{"formula": "MoSiC2", "sg": "P3m1", "xc": "DFT-r2SCAN", "lattice constant a [Å]": 3.112, "lattice constant c [Å]": 5.543, "density [g/cm³]": 5.290, "mean distance to the nearest neighbour [Å]": 1.930, "shortest distance from Si to its first shell of neighbours [Å]": 1.883, "longest distance from Si to its first shell of neighbours [Å]": 1.933}
{"formula": "Ba2RuNbO6", "sg": "P4/mmm", "xc": "DFT-PBE", "lattice constant a [Å]": 4.099, "lattice constant c [Å]": 8.095, "density [g/cm³]": 6.895, "mean distance to the nearest neighbour [Å]": 2.173}
{"formula": "delta′-Ti2N", "sg": "I41/amd", "case": "+3% biaxial strain in the (001) plane", "xc": "DFT-PBE", "lattice constant a [Å]": 4.273, "lattice constant c [Å]": 8.707, "density [g/cm³]": 4.585, "mean distance to the nearest neighbour [Å]": 2.028, "shortest distance from N to its first shell of neighbours [Å]": 2.028, "longest distance from N to its first shell of neighbours [Å]": 2.142, "experiment": "unstrained Ti2N (P42/mnm): density 4.91 g/cm³ (X-ray density); unstrained Ti2N (α, tetragonal, I41/amd): a = 4.14, c = 8.805 Å"}
{"formula": "VNbO4", "sg": "P-42_1m", "case": "-2.4% isotropic strain within the (110) plane", "xc": "DFT-PBEsol", "lattice constant a [Å]": 4.646, "lattice constant c [Å]": 5.754, "density [g/cm³]": 5.561, "mean distance to the nearest neighbour [Å]": 1.932, "shortest distance from Nb to its first shell of neighbours [Å]": 1.940, "longest distance from Nb to its first shell of neighbours [Å]": 2.042}
{"formula": "Na2GeO3", "sg": "Cmc21", "case": "at 5 GPa", "xc": "DFT-r2SCAN", "lattice constant a [Å]": 10.71, "lattice constant b [Å]": 6.073, "lattice constant c [Å]": 4.712, "density [g/cm³]": 3.609, "mean distance to the nearest neighbour [Å]": 1.897, "shortest distance from Ge to its first shell of neighbours [Å]": 1.715, "experiment": "Na2GeO3 (Cmc21): a = 10.85, b = 6.21, c = 4.91 Å (diffraction, on the paper's own axes); Na2GeO3 (Cmc21) at ambient pressure: density 3.31 g/cm³ (295 K)"}
{"formula": "SnSi5C6", "sg": "P3m1", "xc": "DFT-PBEsol", "lattice constant a [Å]": 3.159, "lattice constant c [Å]": 15.58, "density [g/cm³]": 4.083, "mean distance to the nearest neighbour [Å]": 1.899, "shortest distance from C to its first shell of neighbours [Å]": 1.843, "longest distance from C to its first shell of neighbours [Å]": 2.047}
{"formula": "Fe4Co3Pd", "sg": "Im-3m", "case": "-1.5% axial strain in the [111] direction", "xc": "DFT (LDA)", "lattice constant a [Å]": 5.631, "density [g/cm³]": 9.424, "mean distance to the nearest neighbour [Å]": 2.407, "shortest distance from Fe to its first shell of neighbours [Å]": 2.407, "longest distance from Fe to its first shell of neighbours [Å]": 2.449, "mean transverse strain [%]": 0.394}
{"formula": "ordered Hf0.5Zr0.5Cl4", "sg": "P2", "case": "+0.5% isotropic strain within the (001) plane", "xc": "PBE+D3(BJ)", "lattice constant a [Å]": 6.224, "lattice constant b [Å]": 7.431, "lattice constant c [Å]": 6.313, "density [g/cm³]": 3.325, "mean distance to the nearest neighbour [Å]": 2.387, "shortest distance from Zr to its first shell of neighbours [Å]": 2.323}
{"formula": "CdZnS2", "sg": "P3m1", "xc": "DFT-PBE", "lattice constant a [Å]": 4.002, "lattice constant c [Å]": 6.616, "density [g/cm³]": 4.377, "mean distance to the nearest neighbour [Å]": 2.409}
{"formula": "Li2RhPtGa4", "sg": "R-3m", "xc": "DFT-PBE", "lattice constant a [Å]": 4.341, "lattice constant c [Å]": 21.34, "density [g/cm³]": 8.453, "mean distance to the nearest neighbour [Å]": 2.636, "shortest distance from Rh to its first shell of neighbours [Å]": 2.620, "longest distance from Rh to its first shell of neighbours [Å]": 2.645}
{"formula": "ordered Sn0.75Si0.25O2", "sg": "Cmmm", "xc": "DFT-PBEsol", "lattice constant a [Å]": 6.533, "lattice constant b [Å]": 6.546, "lattice constant c [Å]": 6.184, "density [g/cm³]": 6.433, "mean distance to the nearest neighbour [Å]": 1.910}
{"formula": "Na2VOF5", "sg": "P3_1", "xc": "PBE+U", "lattice constant a [Å]": 5.457, "lattice constant c [Å]": 14.02}
{"formula": "Ge4SSe2Te", "sg": "Pm", "xc": "rev-vdW-DF2", "lattice constant a [Å]": 4.444, "lattice constant b [Å]": 3.923, "lattice constant c [Å]": 11.13, "density [g/cm³]": 5.203, "mean distance to the nearest neighbour [Å]": 2.556, "β of the conventional cell [°]": 90.43}
{"formula": "Nd3Fe6Bi2Sb3", "sg": "Pmmn", "xc": "DFT-PBE", "lattice constant a [Å]": 4.333, "lattice constant b [Å]": 12.77, "lattice constant c [Å]": 10.74}
{"formula": "ordered TiSi0.5Ge0.5", "sg": "P2/m", "case": "-1.5% isotropic strain within the (001) plane", "xc": "DFT-PBEsol", "lattice constant a [Å]": 2.781, "lattice constant b [Å]": 3.715, "lattice constant c [Å]": 5.710, "density [g/cm³]": 5.599, "mean distance to the nearest neighbour [Å]": 2.587, "shortest distance from Si to its first shell of neighbours [Å]": 2.567}
{"formula": "Zn6S4SeTe", "sg": "P3m1", "xc": "DFT-PBEsol", "lattice constant a [Å]": 3.902, "lattice constant c [Å]": 19.18, "density [g/cm³]": 4.773, "mean distance to the nearest neighbour [Å]": 2.351}